Calculated properties

At the rSCAN level, IrNi (space group P4/mmm) (periodic 1/1 multilayer) shows a V/N of 12 Å³ per atom.
At the DFT-PBEsol level, Ta2W2CN (space group P2/m) shows a V/N of 13 Å³ per atom.
According to DFT (LDA), NiCoSi₄ (space group P4/nmm) (periodic 2/2 multilayer) has a V/N of 12 Å³ per atom.
According to DFT-PBE, TaZrGe₂Si₂ (space group P2) (periodic 2/2 multilayer) has a V/N of 16 Å³ per atom.
At the PBE+D3(BJ) level, HfZrSn2S6Se2 (space group P3m1) (1 + 1 superlattice) shows a V/N of 23 Å³ per atom.
At the DFT-PBE level, ordered SnTe₀.₅Se₀.₅ (space group P4/mmm) shows a V/N of 30 Å³ per atom.
According to GFN1-xTB (tight binding), ordered Sn₀.₂₅Si₀.₇₅ (space group P3m1) has a V/N of 24 Å³ per atom.
At the PET-OMAD-S (machine-learned potential) level, In₆As₄SbP (space group P3m1) (periodic 2/2 multilayer) shows a V/N of 29 Å³ per atom.
At the PW91 level, WSiC₂ (space group P6₃mc) shows a V/N of 12 Å³ per atom.
According to DFT-PBE, CdPb₃Se₂S₂ (space group R-3m) (periodic 4/4 multilayer) has a V/N of 27 Å³ per atom.
At the DFT-PBE level, ZnGeAsP (space group I2₁2₁2₁) (periodic 1/1 multilayer) shows a V/N of 22 Å³ per atom.
At the DFT-PBE level, lutetium (Lu) (space group P6₃/mmc) shows a V/N of 29 Å³ per atom. When Lu (P63/mmc) is measured, the volume is 29.69 Å³/atom (diffraction).